DFT results

* orthorhombic ordered GeS$_{0.5}$Se$_{0.5}$ (#31), at 1.5 GPa: rVV10 volume per atom 22.5 Å3/atom
* RbSO2F (P2_1/m, #11), -1% biaxial strain in the (001) plane: DFT (PBEsol) (remark: doubtful: the result may have an error that comes from the set-up or the analysis) conduction-band effective mass 1.61 m0
* ordered In$_{0.5}$Ga$_{0.5}$Se, two-dimensional crystal, +0.75% biaxial strain in its plane: PET-MAD-S 1.6+D3(BJ) (machine-learned potential) strain energy E$_s$ 0.944 meV atom⁻¹, mean in-plane 2D stress (positive = tensile) 0.607 N/m
* face-centered cubic Ni, -0.75% uniaxial strain along [110]: DFT (r2SCAN) near-Fermi-level density of states (DOS, window half-width ≈ 0.2 eV) 1.273 states/eV per atom, average v$_F$ 3.457 10⁵ m/s, near-E$_F$ spin polarization -77.41 %, maximum local spin moment 0.715 μB [measured: unstrained Ni (fcc, Fm-3m): ordered moment = 0.6 μB (for Ni, 0 K, neutron diffraction)]
* monoclinic Ga$_3$PAsSb (#8): DFT (PBE) (remark: doubtful: the gap is so narrow that the bands may be crossed or inverted) theoretical energy gap 0.07 eV
* Li6HgO4 (P42/nmc): LDA (VWN) conduction-band effective mass 0.54 m0
* monoclinic MnZn$_2$Bi$_2$O$_8$ (#14): PBE+U lattice constant a 6.160 Å, lattice parameter b 8.150 Å, cell length c 8.448 Å, β (conventional cell) 118.0 °
* monoclinic Li$_3$Co$_2$TaO$_6$ (#12): DFT (PBEsol) ρ 6.178 g/cm3, mean nearest-neighbour distance 1.980 Å, lattice constant a 15.03 Å, lattice parameter b 3.011 Å, cell length c 5.203 Å, β (conventional cell) 108.4 °
* TiSe (Pnma), +2.4% uniaxial strain along [100]: DFT (PBEsol) near-Fermi-level density of states (DOS, window half-width ≈ 0.2 eV) 0.518 states/eV per atom, strain energy E$_s$ 2.653 meV atom⁻¹, uniaxial stress (tension positive) 2.201 GPa
* rhombohedral boron subnitride B$_{13}$N$_2$, at 4 GPa: DFT (r2SCAN) volume per atom 7.1 Å3/atom [measured: B13N2 (R-3m) at ambient pressure: volume = 7.00 Å³/atom (297 K, diffraction)]
* orthorhombic CdSb (#61), +0.5% biaxial strain in the (001) plane: PET-OMAD-S (machine-learned potential) strain energy E$_s$ 0.362 meV atom⁻¹, average of the two in-plane principal stresses (tension taken as positive) 0.401 GPa
* monoclinic PtNi$_3$SiGe$_3$ (#6): MACE-MPA-0 (machine-learned potential) volume per atom 14.1 Å3/atom
* β-Ga2O3 (C2/m): PBEsol+D3(BJ) volume per atom 10.5 Å3/atom [measured: volume = 10.44 Å³/atom (273 K, diffraction)]
* Cr4O5 (Cmcm): DFT (PBE) volume per atom 10.0 Å3/atom
* rhombohedral KTaO$_3$ (#148): DFT (PBEsol) volume per atom 15.1 Å3/atom [measured: KTaO3 (Pm-3m): volume = 12.69 Å³/atom (298 K, diffraction)]
* B2 NiMn (#221): DFT (PBE) volume per atom 12.4 Å3/atom [measured: volume = 13.23 Å³/atom (diffraction)]